Simulation summary

PbTi2HfO6 (P4/mmm) by GGA-PBE (remark: doubtful) → density of states within about 0.2 eV of the Fermi level 0.364 states/eV per atom
Ga4Te2SeS (Pm) by PBE0 → calculated band gap 2.2 eV
MgCdHfGeO6 (R3, No. 146) by PET-OMat-S (machine-learned potential) → volume 11 Å³/atom
ordered Si0.5Ge0.5 (Imm2, No. 44) by GW (G₀W₀@PBE) → calculated smallest direct gap 1.607 eV
HgGeSe2 (Pmn21), +1.2% biaxial strain in the (001) plane by SCAN (remark: doubtful: it relaxed to a cell whose proportions differ from the given one's by over 8%) → calculated band gap 0.7 eV
ordered Sn0.4Ge0.3Si0.3 (R3m, No. 160) by GGA-PBE → volume 28 Å³/atom
ordered Mg0.5Zn0.5O (Cm, No. 8) by PBE+D3 → energy of formation -2.0 eV/atom
TiTaC2 (R3m, No. 160) by GGA-PBE → density of states within about 0.2 eV of the Fermi level 0.358 states/eV per atom, mean Fermi velocity 4.830 10⁵ m/s
Ru3Ir5 (Amm2), +1.2% biaxial strain in the (001) plane by r²SCAN → longest distance from Ir to its first shell of neighbours 2.770 Å, strain normal to the (001) plane -0.827 %
ZnSiPSb (Pmm2, No. 25) by revPBE (remark: doubtful: it includes the strain energy of another functional's geometry) → energy of formation 0.0 eV/atom
W3MoS8 (P-6m2), +1.5% biaxial strain in the (0001) plane by PBE+D3(BJ) → calculated band gap 0.6 eV; vs experimental value: Mo0.25W0.75S2 (alloy, P63/mmc): optical gap = 1.9 eV (1 layer, reflectance contrast at room temperature)
Cs3Bi7Se12 (Cm, No. 8), -1% uniaxial strain along [100] by GGA-PBEsol → longest distance from Se to its first shell of neighbours 3.185 Å, mean transverse strain 0.277 %
SnPb3CGe3 (Cm, No. 8) by r²SCAN → energy of formation 0.5 eV/atom
L12 Au3Ni (Pm-3m, No. 221), at 4 GPa by PET-OMat-S (machine-learned potential) → volume 16 Å³/atom
zinc-blende gallium monophosphide (F-43m, No. 216), at 4 GPa by GFN1-xTB (tight binding) → bulk modulus 88 GPa; vs experimental value: GaP (zincblende, F-43m) at ambient pressure: bulk modulus = 87.4 GPa (EXAFS)
ordered NiGa0.5Al0.5 (P4/mmm, No. 123) by LDA → energy of formation -0.6 eV/atom
WSSe, two-dimensional (2D) nanosheet by LDA (remark: without LO-TO splitting) → top optical phonon 424 cm-1
AlB2-type YB2 (P6/mmm) by GGA-PBE → bulk modulus 166 GPa
PbZnAsI (Pmm2, No. 25) by PBE+D3(BJ) → volume 34 Å³/atom
CaMnSO2 (P4/mmm, No. 123), at 2 GPa by MACE-MPA-0 (machine-learned potential) → volume 14 Å³/atom
Li2CuSb (Fm-3m, No. 225) by GGA-PBE → energy of formation -0.3 eV/atom
Sr2HfSnO6 (P4/m, No. 83), at 4 GPa by CHGNet 0.3.0+D3(BJ) (machine-learned potential) → volume 13 Å³/atom
Zn2SO4 (P2/c, No. 13), -1.5% biaxial strain in the (001) plane by PBE+D3(BJ) → volume 14 Å³/atom
face-centered cubic platinum by GFN1-xTB (tight binding) → elastic constant C11 197.6 GPa, elastic constant C12 192.3 GPa, elastic constant C44 -33.40 GPa; vs experimental value: C11 = 346.7 GPa (fcc, 298 K), C12 = 251 GPa (fcc), C44 = 76.5 GPa (fcc)